Calculations on ordered Ge<sub>0.5</sub>Si<sub>0.5</sub>O<sub>2</sub> (C2, #5) with PBE yield a lattice parameter along the a axis of 5.034 Å, a unit-cell parameter b of 8.996 Å, a lattice parameter c of 8.551 Å, a mass per unit volume of 2.826 g/cc, an average nearest-neighbor distance of 1.669 Å and a β (conventional cell) of 91.65 °. Calculations on Sr<sub>2</sub>HfSnO<sub>6</sub> (I4/m, #87) (-3% biaxial strain in the (001) plane) with MACE-MPA-0 (machine-learned potential) yield an E(ε) − E(0) of 22.83 meV atom⁻¹ and an average in-plane stress (tensile positive) of -9.296 GPa. Calculations on Ni (Fm-3m, #225) with LDA yield a mean density of states in a window of roughly ±0.2 eV centred on E<sub>F</sub> of 1.691 states/eV per atom, an avg. Fermi velocity v<sub>F</sub> of 2.830 10⁵ m/s, a DOS spin polarization near E<sub>F</sub> of -79.98 % and a largest local spin magnetic moment μ<sub>spin</sub> of 0.664 μ_B. Experimentally, it has an ordered moment of 0.6 μB (fcc, for Ni, 0 K, neutron diffraction). Calculations on Ti2SiGe (C2/m) (+1% biaxial strain in the (001) plane) with PBE (remark: doubtful) yield an avg. Fermi velocity v<sub>F</sub> of 3.665 10⁵ m/s. With HSEsol, we obtain for Y4Sc3GaN8 (P2/m) a calculated direct gap E<sub>g</sub>,dir of 1.166 eV. Calculations on CoNiGeSi (Pmc2<sub>1</sub>, #26) (-0.75% uniaxial strain along [010]) with PBEsol yield a volume per atom of 12.2 Å³/atom. Calculations on ZrSi2 (Fddd) with PET-OMat-S (machine-learned potential) yield a volume per atom of 16.7 Å³/atom. As measured, ZrSi2 (Cmcm) has a volume of 16.79 Å³/atom (diffraction). With PBEsol, we obtain for ordered Ba<sub>0.5</sub>Sr<sub>0.5</sub>ZrO<sub>3</sub> (Pmm2, #25) (at 3 GPa) a volume per atom of 14.1 Å³/atom.